PET-OMat-S (machine-learned potential) gives cubic BaTiO3 in Pm-3m a lowest zone-centre optic mode frequency (negative when imaginary) of -254.5 cm⁻¹. MACE-MPA-0 (machine-learned potential) predicts that Mg3Hg5O8 in #6 has a lowest zone-centre optic mode frequency (negative when imaginary) of 16.80 cm⁻¹. MS2 predicts that RuGe in #221 (under uniaxial strain of +1.2% in the [001] direction) has a computed energy gap of 0.0 eV. In experiments on unstrained RuGe (B20 cubic, P213), the band gap is 0.15 eV (ceramic, electrical resistivity). DFT (LDA) predicts that Hg4SSe3 in #8 has a compression modulus of 58 GPa. PW91 gives ZB indium phosphide a computed energy gap of 0.4 eV. In experiments on InP (F-43m), the band gap is 1.35 eV (300 K). DFT (r2SCAN) gives AlB2N2P in #156 an E_f of -0.7 eV atom⁻¹. DFT (r2SCAN) gives Pt3Zn in #221 (at the lattice parameters of Pt3Sn) a D(E) averaged from about 0.2 eV below to about 0.2 eV above E_F of 0.976 states/eV per atom and a ⟨v_F⟩ of 4.094 10⁵ m/s. PET-MAD-S 1.6 (machine-learned potential) gives NaAgBr2 in #156 an average volume per atom of 25 Å3/atom. DFT (PBEsol) predicts that Al2AsSb in #25 has a cell parameter a of 4.782 Å, a cell parameter along the b axis of 5.372 Å, a cell parameter along the c axis of 3.162 Å, a density ρ of 5.123 g/cm^3 and an average nearest-neighbor distance of 2.687 Å. PBE+D3(BJ) gives Ti2SSeTe2 in P3m1 a D(E) averaged from about 0.4 eV below to about 0.4 eV above E_F of 0.456 states/eV per atom. DFT (PBE) gives SiSn in #194 a D(E) averaged from about 0.2 eV below to about 0.2 eV above E_F of 0.511 states/eV per atom and a ⟨v_F⟩ of 9.961 10⁵ m/s. vdW-DF-cx gives RuCoSn8 in #120 an E_f of -0.1 eV atom⁻¹. DFT (PBEsol) gives MgNiFe4O8 in R3m (-2.4% biaxial strain in the (0001) plane, other dimensions held) (remark: not the ground state; doubtful: a reported test of magnetic order or of stability may not show what is said of it) a total magnetic moment per atom of 0.4 μB/atom. In experiments on MgNiFe4O8 (alloy, Fd-3m), the saturation moment per atom is 0.2132 μB (nanostructure, 5 K, SQUID saturation magnetization). DFT (PBE) gives CrTiZrN3 in #44 a D(E) averaged from about 0.2 eV below to about 0.2 eV above E_F of 0.356 states/eV per atom, a spin polarization near E_F of -17.21 % and a maximum local spin moment of 2.118 Bohr magnetons. DFT (PBEsol) gives NaGdSSe in #160 ((0001) in-plane biaxial strain of +3%, no out-of-plane cell relaxation) a maximum local spin moment of 6.772 Bohr magnetons, a strain energy of 14.90 meV atom⁻¹ and a ⟨σ_∥⟩ (tension positive) of 3.245 GPa. PBE+D3(BJ) predicts that CaCdBr4 in P2/m (-3% uniaxial strain along [001]) (remark: without LO-TO splitting) has an ω_max(Γ) of 223 cm⁻¹.